First-principles data

Within HSE, a film, in (311) orientation, of nickel disilicide (about 15 Å thick, with aluminum in place of the outermost silicon) is found to have an E_vac − E_F of 4.8 eV.
The (101̄0) facet of Cu₄Pd₇Ti [P3̄m1] (d_slab = 7.4 Å) was studied in GGA-PBEsol, where its E_vac − E_F equals 5.1 eV.
The (101̄0) facet of CdCuGd [P6̄2m] (d_slab = 6.4 Å) was studied in HSE, where its E_vac − E_F equals 3.2 eV.
In experiments on V (Im-3m), the work function is 4.3 eV. Within r²SCAN, the (001) facet of vanadium [Pm3̄n] (d_slab = 6.5 Å) is found to have an E_vac − E_F of 4.3 eV.